Task: estimate the GGA-PBEsol result for a neutral C interstitial in Ge7C (P3m1) (32-atom cell).
Answer: density of states within about 0.4 eV of the Fermi level 0.168 states/eV per atom

Q: What does r²SCAN give for high quartz (silicon(IV) oxide)?
A: The volume is 13.7 Å³ per atom.
In the lab, it shows a volume of 13.23 Å³/atom (diffraction).

Q: What does rev-vdW-DF2 give for the (110) surface of NiO (Fm-3m) (7.2 Å film) (remark: doubtful)?
A: The calculated band gap is 0.00 eV.
As measured, bulk NiO (Fm-3m) has an optical gap of 3.8 eV (at an unstated temperature, by optical reflectance).

Task: estimate the MS2 result for MnZrO3 (R3c, rhombohedral) (remark: not the ground state).
Answer: largest spin moment on one atom 4.383 μB